Computed values

Calculations on Zn3HgCd2Se6 (space group No. 156) (on the lattice of Cd2HgZn3S6) with HSE06 yield a calculated smallest direct gap of 1.613 eV.

With DD-RSH-CAM, we obtain for TiMgF6 (space group No. 225) (on the lattice of MgZrF6) a calculated smallest direct gap of 11.37 eV.

Calculations on TaTlRa2O6 (space group No. 225) with HSE06 yield a calculated smallest direct gap of 3.930 eV, a VRH shear modulus G of 65.37 GPa, a Young's modulus E in the Hill approximation of 170.2 GPa, a c11 of 213.6 GPa, a c12 of 107.8 GPa and a c44 of 75.34 GPa.

Calculations on LuCoH6 (space group R-3m) (+2.25% biaxial strain in the (0001) plane, other dimensions held) with HSE06 yield a calculated smallest direct gap of 3.425 eV.

Experimentally, unstrained SrAl2O4 (P21) has a band gap of 6.5 eV. Calculations on SrAl2O4 (space group C2) (+1.5% biaxial strain in the (010) plane, other dimensions held) with HSE06 yield a calculated smallest direct gap of 5.865 eV.

With r2SCAN0, we obtain for Cd3Zn5S5Se3 (space group P3m1) (on the lattice of Mg3Zn5S5Se3) a calculated smallest direct gap of 3.301 eV.

Calculations on Mg3ZnO4 (space group P4/mmm) with B1WC yield a calculated smallest direct gap of 5.117 eV.

Calculations on Zn4Cd4S7Se (space group No. 156) with r2SCAN+D4+SOC yield a calculated smallest direct gap of 1.137 eV.

In experiments on Al0.2Ga0.8N (alloy, P63mc), the band gap is 3.81 eV (film, photoluminescence peak). Calculations on Ga4AlN5 (space group I-4m2) (at 4 GPa) with HSE06 yield a calculated smallest direct gap of 3.561 eV.

Calculations on ZnMg4SSeTe3 (space group No. 8) with CAM-B3LYP yield a calculated smallest direct gap of 5.118 eV.

With LDA, we obtain for KP3 (space group I4/mcm) a calculated smallest direct gap of 0.807 eV.

Calculations on SbNO (space group No. 9) (+1% biaxial strain in the (001) plane) with DD-r2SCANH yield a calculated smallest direct gap of 4.097 eV.